First-principles data

formula	space group	system	theory	remark	result	measured
AlIn2P2As	No. 156	-	GFN1-xTB (tight binding)	-	lowest zone-center optical phonon frequency (negative if imaginary) 26.21 1/cm	-
In2CaSe4	No. 97	-	DFT (PBEsol)	-	me* 0.19 m_e	-
ZrCuAl	P63/mmc	on the lattice of TiCuAl	DFT (PBEsol)	-	calculated VBM–CBM gap 0.0 eV	-
PtSnTiS6	No. 146	at 2 GPa	PET-MAD-S 1.6+D3(BJ) (machine-learned potential)	-	lowest zone-center optical phonon frequency (negative if imaginary) 62.87 1/cm	-
KHI2	No. 140	-	r2SCAN+D4	-	lowest zone-center optical phonon frequency (negative if imaginary) 30.18 1/cm; average high-frequency dielectric constant 3.389; direction-averaged n(0) 1.841; optical birefringence (extraordinary minus ordinary) -0.270	-
SnSi3O8	No. 81	-	AM05	doubtful	directional harmonic mean hole mass ⟨1/mh*⟩⁻¹ 4.694 m_e	-
beta-bismuth tetratitanate	-	-1% uniaxial strain along [010]	DFT (PBEsol)	-	total energy per atom referenced to zero strain 0.904 meV per atom; uniaxial stress (+ tensile, − compressive) -2.379 GPa	-
SrCaF2	No. 12	-	r2SCAN+SOC	-	DOS within ~0.4 eV of EF 0.431 states/eV per atom	-
Ag4SrBa3Se6	No. 8	-	r2SCAN+D3(BJ)-ATM	-	me* 0.21 m_e	-
AlIn3P4	Pm-3m	-	DFT-LDA	-	calculated VBM–CBM gap 0.0 eV	AlIn3P4 (alloy, P63mc): band gap 2.05 eV (nanostructure, 300 K, cathodoluminescence)
ZnCsSb	No. 194	-	RS-DDH+SOC	-	calculated VBM–CBM gap 0.9 eV	-
PbSrBa2Se4	No. 10	-	DFT (r2SCAN)	-	volume 33 Å³/atom	-